Simulation summary

r²SCAN0 predicts that monoclinic cesium aluminate (CsAlO2) (P2/m) has an electronic permittivity of 2.80, a lowest optical vibration at Γ of 36 cm⁻¹ and a highest vibration at Γ, with the longitudinal shift of 947 cm⁻¹. HSEsol predicts that tetragonal MgAl2Te4 (I-4) has an electronic permittivity of 6.37, a lowest optical vibration at Γ of 59 cm⁻¹ and a highest vibration at Γ, with the longitudinal shift of 351 cm⁻¹. HSE06, on the structure from r²SCAN+rVV10 gives orthorhombic BeFeF4 (Cmcm) an electronic permittivity of 2.08. r2SCAN gives LaGaAs2 (Cmc21) an electronic permittivity of 14.91, a lowest optical vibration at Γ of 44 cm⁻¹, a highest vibration at Γ, with the longitudinal shift of 286 cm⁻¹ and a mean frequency of the polar vibrations of 92 cm⁻¹. HSE06, on the structure from r²SCAN+U gives rhombohedral CaCoTi2O6 (R3) an electronic permittivity of 4.96. r2SCAN gives GeSi2O6 (P43212) an electronic permittivity of 2.38, a lowest optical vibration at Γ of 59 cm⁻¹ and a highest vibration at Γ, with the longitudinal shift of 1209 cm⁻¹. r2SCAN gives BAsO3 (R3c) an electronic permittivity of 2.99, a lowest optical vibration at Γ of 36 cm⁻¹ and a highest vibration at Γ, with the longitudinal shift of 1398 cm⁻¹. In experiments on LaAlO3 (R-3c), the electronic permittivity is 4.51 (perovskite, single crystal, FTIR reflectivity with factorized TO-LO fit). r²SCANh predicts that rhombohedral lanthanum aluminate has an electronic permittivity of 4.21, a lowest optical vibration at Γ of 40 cm⁻¹ and a highest vibration at Γ, with the longitudinal shift of 778 cm⁻¹. r2SCAN gives Y2Ti2O7 (P-1) an electronic permittivity of 4.85, a lowest optical vibration at Γ of 86 cm⁻¹, a highest vibration at Γ, with the longitudinal shift of 827 cm⁻¹, a mean frequency of the polar vibrations of 198 cm⁻¹ and a least principal static permittivity of 22.7. HSEsol predicts that Nd3AlS6 (Cmc21) has an electronic permittivity of 5.63, a lowest optical vibration at Γ of 69 cm⁻¹ and a highest vibration at Γ, with the longitudinal shift of 479 cm⁻¹. r2SCAN gives monoclinic zinc metasilicate pyroxene an electronic permittivity of 3.05, a lowest optical vibration at Γ of 97 cm⁻¹, a highest vibration at Γ, with the longitudinal shift of 1125 cm⁻¹ and a mean frequency of the polar vibrations of 204 cm⁻¹. HSE06, on the structure from r²SCAN+U gives triclinic MnAlNbO5 (P-1) an electronic permittivity of 3.88. r²SCANh predicts that cubic Ca6GeO8 (Fm-3m) has an electronic permittivity of 3.22, a lowest optical vibration at Γ of 137 cm⁻¹ and a highest vibration at Γ, with the longitudinal shift of 610 cm⁻¹. When BiI3 (R-3) is measured, the electronic permittivity is 7.1 (in the basal plane). r2SCAN predicts that rhombohedral BiI3 (R-3) has an electronic permittivity of 5.81. r2SCAN predicts that triclinic CaCu2SnGeTe4 (P1) has an electronic permittivity of 20.50. r²SCAN+U gives Ta3V5O20 (P1) an electronic permittivity of 4.96, a lowest optical vibration of 29 cm⁻¹, a highest vibration at Γ, with the longitudinal shift of 1026 cm⁻¹, a largest principal refractive index of 2.33 and a largest principal Born charge of V of 9.75 e. r2SCAN gives monoclinic Mg2AlTaN4 (Pc) an electronic permittivity of 4.74, a lowest optical vibration at Γ of 126 cm⁻¹ and a highest vibration at Γ, with the longitudinal shift of 887 cm⁻¹. r2SCAN predicts that orthorhombic La2Sc2TeSe5 (Amm2) has an electronic permittivity of 9.25. Experimentally, SiO2 (α-quartz, P3121) has an electronic permittivity of 2.4. r2SCAN gives SiO2 (Ama2) an electronic permittivity of 2.11, a lowest optical vibration at Γ of -25 cm⁻¹ and a highest vibration at Γ, with the longitudinal shift of 1269 cm⁻¹. HSEsol gives orthorhombic OsGaAl (Fdd2) an electronic permittivity of 17.47, a lowest optical vibration at Γ of 113 cm⁻¹ and a highest vibration at Γ, with the longitudinal shift of 414 cm⁻¹. HSE06 predicts that Zn2SiO4 (Pbca) has an electronic permittivity of 3.02, a lowest optical vibration at Γ of 63 cm⁻¹ and a highest vibration at Γ, with the longitudinal shift of 1011 cm⁻¹. PBEsol+U predicts that tetragonal K5MnZrNbO5F6 (P-42_1m) has an electronic permittivity of 3.19, a lowest optical vibration at Γ of 35 cm⁻¹, a highest vibration at Γ, with the longitudinal shift of 852 cm⁻¹, a largest principal Born charge of Zr of 7.52 e and a largest principal refractive index of 1.86. r2SCAN gives perovskite-type rubidium niobate (Amm2) an electronic permittivity of 4.65, a lowest optical vibration at Γ of 85 cm⁻¹, a highest vibration at Γ, with the longitudinal shift of 798 cm⁻¹ and a mean frequency of the polar vibrations of 90 cm⁻¹. r2SCAN predicts that rhombohedral La2ScAlO6 (R-3) has an electronic permittivity of 4.57, a lowest optical vibration at Γ of 34 cm⁻¹, a highest vibration at Γ, with the longitudinal shift of 731 cm⁻¹ and a mean frequency of the polar vibrations of 152 cm⁻¹. PBE0 predicts that calcite LuBO3 (R-3c) has an electronic permittivity of 3.11, a lowest optical vibration at Γ of 109 cm⁻¹ and a highest vibration at Γ, with the longitudinal shift of 1399 cm⁻¹. HSE06, on the structure from r²SCAN+U gives TiV2O6 (Pmn21) an electronic permittivity of 6.51. HSE06 gives GeB2As4O11 (C2) an electronic permittivity of 2.80, a lowest optical vibration at Γ of 42 cm⁻¹ and a highest vibration at Γ, with the longitudinal shift of 1460 cm⁻¹. HSE06 gives monoclinic LaAlN2 (P2_1/c) an electronic permittivity of 5.79, a lowest optical vibration at Γ of 64 cm⁻¹ and a highest vibration at Γ, with the longitudinal shift of 858 cm⁻¹. r²SCANh predicts that SnGeSe2 (P213) has an electronic permittivity of 11.03, a lowest optical vibration at Γ of 26 cm⁻¹ and a highest vibration at Γ, with the longitudinal shift of 218 cm⁻¹. r2SCAN gives cubic tantalum dioxybromide (TaO2Br) (Im-3) an electronic permittivity of 3.99, a lowest optical vibration at Γ of 38 cm⁻¹, a highest vibration at Γ, with the longitudinal shift of 953 cm⁻¹ and a mean frequency of the polar vibrations of 145 cm⁻¹. r²SCANh predicts that tetragonal Zn10Si9As4P12Te4 (I-4) has an electronic permittivity of 9.40, a lowest optical vibration at Γ of 70 cm⁻¹ and a highest vibration at Γ, with the longitudinal shift of 492 cm⁻¹. r2SCAN gives rhombohedral Li2Lu2CO2 (R-3m) an electronic permittivity of 8.48, a lowest optical vibration at Γ of 103 cm⁻¹, a highest vibration at Γ, with the longitudinal shift of 695 cm⁻¹, a lowest polar vibration of 130 cm⁻¹ and a static birefringence of 4.76.